MgAcSiBr (R3̄m, no. 166) by vdW-DF2 → harmonic mean of the directional hole effective masses 0.635 m_0
Cu₃Ge (Pm3̄m, no. 221) by r2SCAN meta-GGA → unit-cell edge length a 3.673 Å, ρ_calc 8.819 g cm⁻³, mean distance to the closest neighbouring atom 2.597 Å, minimum Cu–neighbor distance d_min 2.597 Å
ScW₅ (Cmmm, no. 65) by HSE06 hybrid DFT → electronic density of states near the Fermi level (within about 0.2 eV) 0.519 states/eV per atom, Voigt–Reuss–Hill shear modulus 79.63 GPa, E_VRH 216.2 GPa, Poisson's ratio (Voigt–Reuss–Hill average) 0.358, polycrystalline P-wave velocity 4.689 km s⁻¹, aggregate shear-wave velocity VS 2.207 km s⁻¹
TaWC (Cm, no. 8) by r2SCAN meta-GGA → electronic density of states near the Fermi level (within about 0.2 eV) 0.343 states/eV per atom
CaLaS₂ (R3̄m, no. 166) by OFR2 → calculated energy gap 0.0 eV
ordered Sc₀.₅In₀.₅N (R3̄m, no. 166), +0.75% biaxial strain in the (0001) plane by r2SCAN meta-GGA → mean atomic volume 12 Å^3/atom
MgGeO₃ ilmenite by HSE06 hybrid DFT → calculated minimum direct band gap 6.056 eV [measured: MgGeO3 (Pbca): optical gap = 5.68 eV (polycrystal, 295 K, diffuse reflectance)]
YBiO₃ (R3c, no. 161) by DFT-LDA → mean atomic volume 15 Å^3/atom
NaCl-type GaTe by r2SCAN meta-GGA → electronic density of states near the Fermi level (within about 0.2 eV) 0.392 states/eV per atom, mean Fermi speed 11.50 10⁵ m/s, Voigt–Reuss–Hill shear modulus 23.03 GPa, E_VRH 60.42 GPa, elastic modulus C11 92.18 GPa, elastic modulus C12 34.21 GPa
Y2Sc (Cmcm) by r2SCAN+SOC → mean atomic volume 30 Å^3/atom
TiV2Ru (Immm) by r2SCAN+rVV10 → mean atomic volume 14 Å^3/atom
In₂SSe₂ (I4₁md, no. 109) by DFT (PBEsol) → conduction-band effective mass 0.20 m_0
PdNiAs (P6̄2m, no. 189) by HSE06 hybrid DFT → electronic density of states near the Fermi level (within about 0.4 eV) 0.351 states/eV per atom
TiPtSSe3 (Pm), +1.5% biaxial strain in the (100) plane by r2SCAN+D3(BJ) → unit-cell edge length a 5.796 Å, unit-cell edge length b 3.637 Å, c lattice constant 6.045 Å, ρ_calc 6.672 g cm⁻³, mean distance to the closest neighbouring atom 2.430 Å, minimum first-shell coordination distance d_min of Ti 2.299 Å
LaCdSi (I4₁md, no. 109), on the lattice of LaAgSi by PET-OMAD-S (machine-learned potential) (remark: without LO-TO splitting) → highest Γ-point phonon frequency 344 cm-1
Mg₂CuAlSe₄ (I4̄2m, no. 121) by AM05 → Voigt–Reuss–Hill shear modulus 20.35 GPa, E_VRH 54.47 GPa, elastic modulus C11 71.38 GPa, elastic modulus C12 47.45 GPa, elastic modulus C13 47.63 GPa